LaMnAs [P4/nmm]; rVV10; volume per atom: 21.3 Å^3/atom
CdSnF<sub>6</sub> [Fm-3m]; r2SCAN meta-GGA; volume per atom: 18.3 Å^3/atom [experiment: CdSnF6 (R-3): volume 15.06 Å³/atom (diffraction)]
SrCaO<sub>4</sub> [P2/c]; HSE06 hybrid DFT; volume per atom: 13.9 Å^3/atom
MgPd<sub>2</sub>Ag [C2/m]; r2SCAN meta-GGA; volume per atom: 15.8 Å^3/atom
ZrTaSi [P-62m]; DFT-LDA; volume per atom: 17.3 Å^3/atom
Na<sub>2</sub>MoOBr<sub>5</sub> [I4mm]; r2SCAN meta-GGA (remark: not the ground state; doubtful: it relaxed to a cell whose proportions differ from the given one's by over 8%); volume per atom: 32.4 Å^3/atom
Sr<sub>2</sub>Ca<sub>2</sub>SbBiO [I4mm], +1% uniaxial deformation along [001]; MS-PBEl; volume per atom: 29.4 Å^3/atom
Ti2IrB2 [P4/mbm]; r2SCAN meta-GGA; volume per atom: 11.1 Å^3/atom